First-principles data

Task: estimate the HSE06+D3 result for C7H6N4Se (P-1).
Answer: cell length a 3.938 angstrom, lattice parameter b 8.431 angstrom, c-axis lattice parameter 12.60 angstrom, calculated density 1.826 g/cm^3 and average nearest-neighbour interatomic distance 1.232 angstrom

Task: estimate the DFT (r2SCAN) result for GaGeSb (P-3m1).
Answer: cell length a 4.237 angstrom, c-axis lattice parameter 10.43 angstrom, calculated density 5.411 g/cm^3 and average nearest-neighbour interatomic distance 2.546 angstrom

Task: estimate the DFT (r2SCAN) result for AgCuSnTe3 (P2_1/m) (uniaxially strained by +1.6% along [100]).
Answer: cell length a 8.506 angstrom, lattice parameter b 4.294 angstrom, c-axis lattice parameter 8.840 angstrom, calculated density 6.940 g/cm^3, average nearest-neighbour interatomic distance 2.790 angstrom and smallest first-neighbour distance of tin 2.993 angstrom

Q: What does HSE06+D3 give for CClN (I4mm) (at 1.5 GPa)?
A: The cell length a is 4.738 angstrom, the c-axis lattice parameter is 5.549 angstrom, the calculated density is 1.639 g/cm^3, the average nearest-neighbour interatomic distance is 1.304 angstrom, the smallest first-neighbour distance of carbon is 1.156 angstrom and the maximum first-shell C–neighbour separation r_max is 1.156 angstrom.

Q: What does rVV10 give for arsenic sulfoiodide (P-1)?
A: The cell length a is 4.009 angstrom, the lattice parameter b is 6.737 angstrom, the c-axis lattice parameter is 7.125 angstrom, the calculated density is 4.364 g/cm^3 and the average nearest-neighbour interatomic distance is 2.529 angstrom.

Task: estimate the DFT (r2SCAN) result for TaV3Co4Ge4 (Pm).
Answer: cell length a 6.094 angstrom, lattice parameter b 3.652 angstrom, c-axis lattice parameter 6.952 angstrom, calculated density 9.230 g/cm^3 and average nearest-neighbour interatomic distance 2.385 angstrom

Q: What does r²SCAN+rVV10 give for GePb8C3 (P3m1) ((0001)-plane biaxial strain: -0.5%)?
A: The cell length a is 3.603 angstrom, the c-axis lattice parameter is 27.57 angstrom, the calculated density is 9.462 g/cm^3, the average nearest-neighbour interatomic distance is 2.441 angstrom, the smallest first-neighbour distance of carbon is 1.849 angstrom and the maximum first-shell C–neighbour separation r_max is 2.288 angstrom.

Q: What does r²SCAN+D3(BJ) give for Bi2SSe2 (C2/m) (at 0.5 GPa)?
A: The cell length a is 14.41 angstrom, the lattice parameter b is 4.066 angstrom, the c-axis lattice parameter is 9.795 angstrom, the calculated density is 7.090 g/cm^3, the average nearest-neighbour interatomic distance is 2.734 angstrom and the average distance from the Bi site to its first coordination shell is 2.851 angstrom.

Task: estimate the r²SCAN+D3(BJ) result for Hf2ReS3Se3 (Cm).
Answer: cell length a 12.87 angstrom, lattice parameter b 3.423 angstrom, c-axis lattice parameter 10.23 angstrom, calculated density 7.436 g/cm^3, average nearest-neighbour interatomic distance 2.513 angstrom and interaxial angle β in the conventional cell 119.7 degrees

Q: What does DFT (r2SCAN) give for PdO2F (C222_1) ((010)-plane biaxial strain: -1.5%)?
A: The cell length a is 5.553 angstrom, the lattice parameter b is 6.491 angstrom, the c-axis lattice parameter is 4.989 angstrom, the calculated density is 5.814 g/cm^3, the average nearest-neighbour interatomic distance is 1.670 angstrom and the smallest first-neighbour distance of oxygen is 1.319 angstrom.

Q: What does DFT (r2SCAN) give for CoRh3Cu4Al8 (Imm2)?
A: The cell length a is 5.052 angstrom, the lattice parameter b is 8.017 angstrom, the c-axis lattice parameter is 10.21 angstrom, the calculated density is 6.727 g/cm^3, the average nearest-neighbour interatomic distance is 2.516 angstrom and the smallest first-neighbour distance of copper is 2.510 angstrom.

Task: estimate the DFT (PBEsol) result for TaTiCo6 (Pmm2) ((001)-plane biaxial strain: -2%).
Answer: cell length a 3.975 angstrom, lattice parameter b 4.931 angstrom, c-axis lattice parameter 4.606 angstrom, calculated density 10.71 g/cm^3, average nearest-neighbour interatomic distance 2.432 angstrom and smallest first-neighbour distance of titanium 2.476 angstrom

Experiment gives Cu4O3 (I41/amd) a = 5.837, c = 9.932 Å and a density of 6.04 g/cm³ (paramelaconite, tetragonal).
Q: What does DFT (r2SCAN) give for paramelaconite (Cu4O3)?
A: The cell length a is 5.811 angstrom, the c-axis lattice parameter is 9.877 angstrom, the calculated density is 6.018 g/cm^3 and the average nearest-neighbour interatomic distance is 1.865 angstrom.

Task: estimate the DFT (r2SCAN) result for In2Sn7 (P-31m) ((0001)-plane biaxial strain: +0.5%).
Answer: cell length a 5.820 angstrom, c-axis lattice parameter 8.419 angstrom, calculated density 7.132 g/cm^3, average nearest-neighbour interatomic distance 3.348 angstrom, smallest first-neighbour distance of indium 3.360 angstrom and maximum first-shell In–neighbour separation r_max 3.443 angstrom

Q: What does DFT (r2SCAN) give for Ni5In2 (Cccm)?
A: The cell length a is 6.277 angstrom, the lattice parameter b is 11.18 angstrom, the c-axis lattice parameter is 5.294 angstrom, the calculated density is 9.352 g/cm^3, the average nearest-neighbour interatomic distance is 2.472 angstrom and the smallest first-neighbour distance of indium is 2.600 angstrom.

Task: estimate the DFT (r2SCAN) result for Zr2WSi2 (P4/mbm) ((001)-plane biaxial strain: +2.4%).
Answer: cell length a 6.858 angstrom, c-axis lattice parameter 3.718 angstrom, calculated density 8.023 g/cm^3, average nearest-neighbour interatomic distance 2.597 angstrom, smallest first-neighbour distance of silicon 2.468 angstrom and maximum first-shell Si–neighbour separation r_max 2.802 angstrom

Q: What does DFT (r2SCAN) give for ZrNb2C2 (Immm)?
A: The cell length a is 3.248 angstrom, the lattice parameter b is 4.370 angstrom, the c-axis lattice parameter is 9.977 angstrom, the calculated density is 7.061 g/cm^3 and the average nearest-neighbour interatomic distance is 2.211 angstrom.

Task: estimate the DFT (r2SCAN) result for LiNaPb2Cl6 (R3) (R3 ordering, 100% unlike pairs).
Answer: cell length a 7.065 angstrom, c-axis lattice parameter 18.33 angstrom, calculated density 4.130 g/cm^3 and average nearest-neighbour interatomic distance 2.659 angstrom

Task: estimate the DFT (PBEsol) result for Co6SnTeSe (I4mm) (spin-unpolarized).
Answer: cell length a 3.678 angstrom and average nearest-neighbour interatomic distance 2.428 angstrom

In experiments on C18H10Cl2O2S2 (P-1), a = 3.861, b = 8.825, c = 11.232 Å (single crystal, 130 K, single-crystal X-ray diffraction, on the paper's own axes).
Q: What does r²SCAN+D3(BJ) give for C18H10Cl2O2S2 (P-1) (at 8 GPa)?
A: The cell length a is 3.376 angstrom, the lattice parameter b is 8.189 angstrom, the c-axis lattice parameter is 10.68 angstrom, the calculated density is 2.224 g/cm^3, the average nearest-neighbour interatomic distance is 1.259 angstrom and the smallest first-neighbour distance of oxygen is 1.225 angstrom.

Q: What does DFT (PBEsol) give for Fe3Co3PdNi5 (Pmm2) (at 8 GPa)?
A: The cell length a is 3.493 angstrom, the lattice parameter b is 3.529 angstrom, the c-axis lattice parameter is 10.42 angstrom, the calculated density is 9.617 g/cm^3, the average nearest-neighbour interatomic distance is 2.438 angstrom and the smallest first-neighbour distance of cobalt is 2.420 angstrom.

Q: What does DFT (PBEsol) give for sodium bismuth sulfide (I4_1/amd)?
A: The cell length a is 5.624 angstrom, the c-axis lattice parameter is 11.62 angstrom, the calculated density is 5.352 g/cm^3, the average nearest-neighbour interatomic distance is 2.801 angstrom, the smallest first-neighbour distance of sulfur is 2.797 angstrom and the maximum first-shell S–neighbour separation r_max is 3.012 angstrom.

Q: What does DFT (r2SCAN) give for BaCaCu8P4 (C2/m) ((100)-plane biaxial strain: -0.75%)?
A: The cell length a is 7.888 angstrom, the lattice parameter b is 7.933 angstrom, the c-axis lattice parameter is 7.490 angstrom, the calculated density is 5.934 g/cm^3, the average nearest-neighbour interatomic distance is 2.408 angstrom and the smallest first-neighbour distance of barium is 3.248 angstrom.

Task: estimate the DFT (PBEsol) result for RuFeP2 (P2_1/m) ((001)-plane biaxial strain: +0.5%).
Answer: cell length a 5.339 angstrom, lattice parameter b 3.064 angstrom, c-axis lattice parameter 5.929 angstrom, calculated density 7.495 g/cm^3, average nearest-neighbour interatomic distance 2.263 angstrom and smallest first-neighbour distance of ruthenium 2.352 angstrom